DFT results

monoclinic Na4GaICl4 (C2/m, no. 12) by r2SCAN+rVV10 -> mixing energy relative to Na4GaI5 and Na4GaCl5 in the C2/m structure 27.86 meV atom⁻¹
cubic CH4 (I-43m, no. 217) by HSE06+BSE -> Eb^exc of the direct-exciton ground state 2.008 eV, optical gap (lowest bright exciton) 7.444 eV, n at 589 nm including e–h interaction 1.519
hexagonal Ta4ZnC2P (P-6m2, no. 187) by PBEsol -> intrinsic resistivity at 300 K 29.9 μΩ-cm
monoclinic Ga2AlB2Sb5 (Cm, no. 8) by r²SCAN -> ΔEf 0.10 eV/atom
orthorhombic ordered CuIn0.5Ga0.5SeS (Fmm2, no. 42), -0.75% uniaxial strain along [010] by r2SCAN+D3(BJ)-ATM -> calculated minimum vertical band gap 0.405 eV [measured: CuIn0.5Ga0.5SeS (alloy, I-42d): band gap = 1.56 eV (nanostructure, 295 K, optical absorption)]
Be4SO3 (P-43m) by r2SCAN+D4 -> volume 8.5 Å³/atom
ScGeS (P4/nmm) by HSE06 -> ΔEf -1.30 eV/atom
C15 TiCr2 by MS2 -> density of states within about 0.2 eV of the Fermi energy 0.520 states/eV per atom
KNaAsH (P3m1) by vdW-DF2 -> min. optical phonon freq. at Γ (imag. as negative) 59.39 cm-1
monoclinic ordered Cd0.25Zn0.75Se0.5Te0.5 (Cm, no. 8), +3.6% biaxial strain in the (001) plane, other dimensions held by PET-MAD-S 1.6+D3(BJ) (machine-learned potential) -> total energy per atom referenced to zero strain 23.22 meV atom⁻¹, average in-plane stress (tensile positive) 3.586 GPa
orthorhombic Ba-Au-Zn compound Ba2Au2Zn (Immm, no. 71), on the lattice of Ba2Rh2Zn by PBEsol -> calculated band gap 0.00 eV
monoclinic calcium thallium indium chloride (CaTlInCl4) (Cm, no. 8) by PBEsol -> average electron effective mass 0.61 mₑ
tetragonal Nb-Mo-Zn compound Nb2MoZn (P4/mmm, no. 123), -1.5% uniaxial strain along [110] by PBEsol+SOC (remark: doubtful) -> average Fermi velocity 4.037 10⁵ m/s
cubic Zn-Sn compound ZnSn2 (Fm-3m, no. 225) by HSE06 -> volume 25.3 Å³/atom
CdZnSeTe (I212121), at 4 GPa by HSE06 -> volume 26.9 Å³/atom
orthorhombic Nb-W-Mo compound NbW2Mo9 (Immm, no. 71), -1.5% biaxial strain in the (010) plane by r²SCAN -> cell length a 4.410 Å, lattice parameter b 9.066 Å, unit cell dimension c 9.355 Å, ρ_calc 11.76 g cm⁻³, average nearest-neighbor distance ⟨dNN⟩ 2.697 Å, min. W–1NN distance 2.691 Å
CoBi2O6 (P-31m) by r2SCAN+rVV10 -> density of states within about 0.2 eV of the Fermi energy 0.266 states/eV per atom, spin polarisation near the Fermi level -93.60 %, largest single-site spin moment (m_max) 2.705 μ_B
orthorhombic Ti-Au compound TiAu5 (Cmmm, no. 65), at 15 GPa by HSEsol -> density of states within about 0.2 eV of the Fermi energy 0.344 states/eV per atom, spin polarisation near the Fermi level 8.44 %, largest single-site spin moment (m_max) 0.826 μ_B
monoclinic potassium gold copper sulfide (K2AuCuS2) (C2/m, no. 12) by r2SCAN+D3(BJ) -> ΔEf -0.87 eV/atom
Al3PAs2 (P63mc), -3% uniaxial strain along [1-100] by r²SCAN -> average transverse strain 0.740 %
cubic Cr-Au compound CrAu3 (Pm-3m, no. 221) by PET-OMat-S (machine-learned potential) -> polycrystalline longitudinal sound velocity 3.099 km s⁻¹, polycrystalline shear wave velocity 1.204 km s⁻¹, Debye temperature derived from elastic moduli 156.9 K
orthorhombic magnesium manganese oxide (MgMn2O3) (Immm, no. 71), on the lattice of MgCu2O3 by MACE-MPA-0 (machine-learned potential) -> highest Gamma-point phonon wavenumber of the calculated cell 574.8 cm-1
tetragonal Tl2TeCl2Br4 (I4/m, no. 87) by revPBE0 -> calculated band gap 3.87 eV
monoclinic Au2H2SeS (Cm, no. 8) by r2SCAN+D3(BJ) (remark: doubtful: it relaxed to a cell whose proportions differ from the given one's by over 8%) -> volume 19.2 Å³/atom